{"formula": "Y₈Al intermetallic", "sg": "I4/mmm", "xc": "PET-OMAD-S (machine-learned potential)", "lowest q = 0 optical phonon frequency ν_opt (minus sign if imaginary) [cm^-1]": 68.62}
{"formula": "In4GaAs4Sb", "sg": "Imm2", "xc": "DFT-PBEsol", "average volume per atom [Å³ per atom]": 28.3}
{"formula": "Ru₃CuAl₂ intermetallic", "sg": "P3̄m1", "case": "(101̄0)-oriented surface, 3.6-Å-thick slab", "xc": "r2SCAN+D3(BJ)-ATM", "work function Φ [eV]": 4.50}
{"formula": "Pt₉NiSi₅ (platinum nickel silicide)", "sg": "I4̄m2", "case": "neutral Pt-site vacancy (site 1 of 5), calculated in a cell of 30 atoms", "xc": "DFT-PBEsol", "DOS near E_F (about ±0.4 eV) [states/eV per atom]": 0.336}
{"formula": "RhPdBi₄ intermetallic", "sg": "P4/mmm", "case": "substitutional Pb on the Bi site, sublattice concentration 1/16", "xc": "DFT (r2SCAN)", "substitutional energy [eV]": 0.17}
{"formula": "InAl2P3", "sg": "Cc", "case": "(010) surface, 17.8 Å film", "xc": "hybrid DFT (HSE06)", "γ_surf [J/m2]": 0.84}
{"formula": "(010)-oriented Ni₃Sb₂As₂ surface", "sg": "P2₁/c", "case": "6.4-Å-thick slab", "xc": "DFT (r2SCAN)", "work function Φ [eV]": 4.82}
{"formula": "HgCd₃S₂SeTe", "sg": "Amm2", "xc": "DFT (r2SCAN)", "calculated electronic band gap [eV]": 0.24}
{"formula": "LaAg2Zn", "sg": "R-3m", "case": "(11-20) surface, 11.4 Å film", "xc": "DFT (LDA)", "calculated electronic band gap [eV]": 0.00}
{"formula": "SnPb₂S₂Se", "sg": "P3̄m1", "xc": "DFT-PBEsol", "bulk elastic modulus [GPa]": 58}
{"formula": "CsPbTlCl6", "sg": "P312", "case": "(11-20) surface, 3.6 Å film", "xc": "DFT (r2SCAN)", "average nearest-neighbour interatomic distance [Å]": 2.604, "slab thickness d between the centres of the outermost atoms [Å]": 3.393, "min. internuclear distance [Å]": 2.435}
{"formula": "Mn2Pd6Ag", "sg": "C2/m", "case": "(100) surface, 8.2 Å film", "xc": "DFT (r2SCAN)", "remark": "not the ground state", "work function Φ [eV]": 4.35}
{"formula": "In₄Se₃S", "case": "isolated sheet", "xc": "rSCAN", "remark": "doubtful: it includes the strain energy of another functional's geometry", "ΔE_f [eV atom⁻¹]": -0.67}
{"formula": "Au2In", "sg": "Cmc21", "xc": "hybrid DFT (HSE06)", "remark": "doubtful: it includes the strain energy of another functional's geometry", "ΔE_f [eV atom⁻¹]": -0.16}
{"formula": "SrZrSe₃ (strontium zirconium selenide)", "sg": "Pnma", "case": "(010)-oriented surface, 3.9-Å-thick slab", "xc": "hybrid DFT (HSE06)", "calculated electronic band gap [eV]": 2.50}
{"formula": "BaAuIn₃ intermetallic", "sg": "I4mm", "case": "neutral interstitial Au, 25-atom simulation cell, with respect to the elemental phases", "xc": "BEEF-vdW", "remark": "doubtful: it includes the strain energy of another functional's geometry", "defect formation enthalpy ΔH_f [eV]": 0.98}
{"formula": "Mg2CdHgZn2Te6", "sg": "C2", "xc": "DFT-PBEsol", "longitudinal acoustic velocity (polycrystalline average) [km/s]": 3.377, "polycrystalline transverse sound velocity [km/s]": 1.662, "Debye temperature derived from elastic moduli [K]": 175.3}
{"formula": "MnAlSi (manganese aluminum silicide)", "sg": "Pnma", "case": "neutral Al-site vacancy, 24-atom simulation cell, with respect to the elemental phases", "xc": "DFT-PBEsol", "remark": "doubtful: the cell isn't fully relaxed", "defect formation enthalpy ΔH_f [eV]": 2.52}
{"formula": "TiZrSe₂Te₂", "case": "substitutional As on the Te site (site 4 of 4) in a sheet, sublattice concentration 1/12", "xc": "DFT-PBEsol", "work function Φ [eV]": 5.14}
{"formula": "Ge₂SSe", "sg": "Pmc2₁", "case": "isolated sheet, 3L", "xc": "rev-vdW-DF2", "remark": "doubtful", "valence band maximum below the vacuum level [eV]": 4.62, "experiment": "Ge2SSe (alloy, Pnma): ionisation energy 5.6 eV (XPS)"}
{"formula": "Ni₅SnSe₂ (nickel tin selenide)", "sg": "I4/mmm", "xc": "r2SCAN+rVV10", "ΔE_f [eV atom⁻¹]": -0.28}
{"formula": "Mo₃NbSe₄Te₄", "sg": "P3m1", "case": "substitutional Cr on the Mo site (next to 6 Se), sublattice concentration 1/9", "xc": "DFT (r2SCAN)", "remark": "doubtful: it includes the strain energy of another functional's geometry", "substitutional energy [eV]": 0.69}
{"formula": "TiIrCuAl", "sg": "F-43m", "case": "(110) surface, 8.5 Å film", "xc": "DFT-PBEsol", "γ_surf [J/m2]": 1.95}
{"formula": "HfRh₆Si₄ (hafnium rhodium silicide)", "sg": "P6̄m2", "case": "neutral Si-site vacancy (9-fold site), calculated in a cell of 33 atoms", "xc": "DFT (r2SCAN)", "DOS near E_F (about ±0.4 eV) [states/eV per atom]": 0.431}